Simulation summary

With r2SCAN+rVV10, we obtain for the (110) BaY2Ag3 surface (space group P4/mmm) (10.5 Å thick film) a density of states N(E) averaged over approximately EF ± 0.2 eV of 0.821 states/eV per atom.
With rMS-RPBEl, we obtain for the (100) MgHf2Ni2 surface (space group P4/mbm) (10.8 Å thick film) a work function of 3.7 eV.
With HSE06, we obtain for Cd2ZnSeTe2 (space group I-4m2) a theoretical largest spacing between adjacent energy levels near the Fermi level of 1.490 eV and a theoretical E_gap (HOMO-LUMO) of 1.490 eV.
Calculations on a S atom occupying a Se lattice site (next to 3 Cd and 1 Mg) in MgCd6ZnSe8 (space group I-4m2) (1 out of 16) with r²SCAN (remark: doubtful: the k-mesh, or the interpolation on it, may be too coarse) yield a unit-cell edge length a of 8.562 Å and a length of lattice vector c of 12.00 Å.
Calculations on a Mo atom occupying an Al lattice site in gamma-TiAl (space group P4/mmm) (1 out of 16) with r2SCAN+rVV10 yield a substitution energy of 0.8 eV.
Calculations on a Ni atom occupying a vanadium lattice site in wakefieldite (YVO4) (1 out of 8) with r²SCAN yield a unit-cell edge length a of 7.135 Å, a length of lattice vector c of 6.283 Å, an average nearest-neighbor distance at the 4-coordinate dopant site of 1.750 Å and a ΔV/V (per-atom volumes) of 0.150 %.
With HSE06, we obtain for the (10-10) surface of Sc3RuCo2Sn3 (space group P-62m) (19.2 Å film) a net magnetization of 0.2 μ_B/atom.
Calculations on a (001)-oriented film of MoPt6Ni5 (~11 Å thick ({110} of the parent tetragonal lattice), outermost Ni replaced by Fe) with optPBE-vdW yield a net magnetization of 0.6 μ_B/atom.
With r2SCAN+rVV10, we obtain for a neutral Ni antisite on the Pt site (8-fold site) in Pt2Ni3Sn4 (space group P3m1) (36-atom supercell, elemental reference states) an energy of formation of 1.1 eV.
Calculations on an In atom occupying a Sn lattice site (site 1 of 3) in Sn3Ge13 (space group Cm) (1 out of 6) with r2SCAN+SOC (remark: doubtful: it includes the strain energy of another functional's geometry) yield a substitution energy of 0.3 eV.
Calculations on Pd4Au2Cu5 (space group C2/m) with r²SCAN yield a formation enthalpy of -0.1 eV/atom.
With PBEsol, we obtain for the (110) surface of PdCuZnAl (space group P4mm) (8.6 Å film) a work function of 4.8 eV.
With HISS, we obtain for a neutral missing Sr atom in SrYAl4 (space group F-43m) (periodic cell with 24 atoms) a density of states N(E) averaged over approximately EF ± 0.4 eV of 0.405 states/eV per atom.
With HSE06, we obtain for the (010) surface of Mg2CdS3 (space group Fdd2) (6.0 Å film) an ionization potential of 6.7 eV.
Calculations on a (001)-oriented film of Mo2Pd3 (thickness ≈ 10 Å, indexed as {100} in the underlying cubic cell, Pt substituted for the outermost Pd) with PBEsol yield a density of states N(E) averaged over approximately EF ± 0.2 eV of 1.030 states/eV per atom.
With HISS, we obtain for a neutral Fe antisite on the Ca site in Ca6FeN5 (space group P6_3/mcm) (periodic cell with 24 atoms) a net μ_spin per cell of 10 μ_B and a highest spin moment of any atom of 3.343 μ_B.
Calculations on a neutral missing S atom (site 6 of 6) in Zn7S6Te (space group R3m) (42-atom supercell, elemental reference states) with PBEsol yield an energy of formation of 3.5 eV.
With TM, we obtain for La2SnPbO2 (space group P4mm) a theoretical VBM–CBM gap of 0.0 eV.
Calculations on the (001) TaV5W6 surface (space group Immm) (19.6 Å thick film) with HSE06 yield a theoretical VBM–CBM gap of 0.0 eV.
Calculations on CrGaSe3 (space group Cmc2_1) with r2SCAN+rVV10 yield a hole effective mass mh* harmonically averaged over directions of 0.554 m_e and a highest spin moment of any atom of 3.147 μ_B.
With r²SCAN, we obtain for a neutral missing N atom (next to 1 Hf and 5 Ti) in HfTi4C2N3 (space group C2/m) (30-atom supercell, elemental reference states) an energy of formation of 3.1 eV.
Calculations on a neutral missing Cs atom (16-fold site) in Cs2Li4AsSb (space group Pmm2) (32-atom supercell, elemental reference states) with HSE06 (remark: doubtful: it includes the strain energy of another functional's geometry) yield an energy of formation of 1.8 eV.
With HSE06, we obtain for Al5N3As2 (space group C2) an average electron effective mass of 0.29 m_e.
Calculations on Ir5RhAl6 (space group Cmmm) with HISS yield a theoretical VBM–CBM gap of 0.0 eV.
With r2SCAN+rVV10, we obtain for an Au atom occupying a Ni lattice site in VNi (space group P4/nmm) (1 out of 16) a density of states N(E) averaged over approximately EF ± 0.4 eV of 0.884 states/eV per atom.
In the lab, Sr2ZnReO6 (I4/m) shows a = 5.579, c = 8.005 Å (neutron diffraction). Calculations on Sr2ZnReO6 (space group I4/m) with r²SCAN yield a unit-cell edge length a of 5.551 Å, a length of lattice vector c of 8.099 Å, a crystallographic density Dx of 6.957 g/cm3, a mean nearest-neighbour distance of 2.074 Å and a mean bond length at the Sr site for 12-fold coordination of 2.813 Å.
Calculations on a La atom occupying a Ba lattice site in Ba2CuGa3Ge4 (space group P-4m2) (25% La doping) with optB86b-vdW (remark: doubtful) yield a density of states N(E) averaged over approximately EF ± 0.4 eV of 0.347 states/eV per atom.
Calculations on a Zn atom occupying an Al lattice site (site 4 of 4) in WMoPtAl9 (space group P312) (1 out of 27) with r²SCAN yield a unit-cell edge length a of 4.923 Å, a length of lattice vector c of 8.610 Å, an average nearest-neighbor distance at the 12-coordinate dopant site of 2.745 Å and a ΔV/V (per-atom volumes) of -0.105 %.
Calculations on the (001) TaPt2 surface (space group Cmcm) (4.7 Å thick film) with PBEsol yield a work function of 4.8 eV.
Calculations on Ca6S5 (space group C2/m) with r²SCAN (remark: doubtful) yield a hole effective mass mh* harmonically averaged over directions of 2.159 m_e.
With HSE06, we obtain for the (100) Be3ZnO4 surface (space group I-42m) (6.0 Å thick film) an electron affinity χ of 5.7 eV.
Calculations on BaSr2SnO (space group P4/mmm) with MS-B86bl yield a ΔE_mix vs. Pm-3m Ba3SnO and Pm-3m Sr3SnO of 18.73 meV/atom.